Calculated properties

| formula | symmetry | system | functional | remark | V/N [A^3/atom] | lab value |
|---|---|---|---|---|---|---|
| Ca7Bi3O2 | I4/mmm | - | MACE-MPA-0 (machine-learned potential) | - | 26.2 | - |
| Cr3Fe2Ni2 | Imm2 | at 15 GPa | GGA-PBEsol | doubtful | 10.1 | - |
| Mg4Sc5Ni | P4/mmm | +1% axial strain in the [001] direction | vdW-DF-C09 | - | 21.3 | - |
| KSb | P21/c | - | GGA-PBEsol | - | 37.5 | volume = 37.39 Å³/atom (diffraction) |
| La2PtAs2 | P63/mmc | (0001) in-plane biaxial strain of -3% | GGA-PBEsol | - | 24.0 | - |
| ordered W0.75Mo0.25S2 | Imm2 | at 2 GPa | DFT-LDA | - | 16.4 | - |
| RuI3 | C2/m | - | r²SCAN+rVV10 | - | 32.6 | - |
| half-Heusler ErNiBi | F-43m | - | r2SCAN meta-GGA | - | 21.9 | - |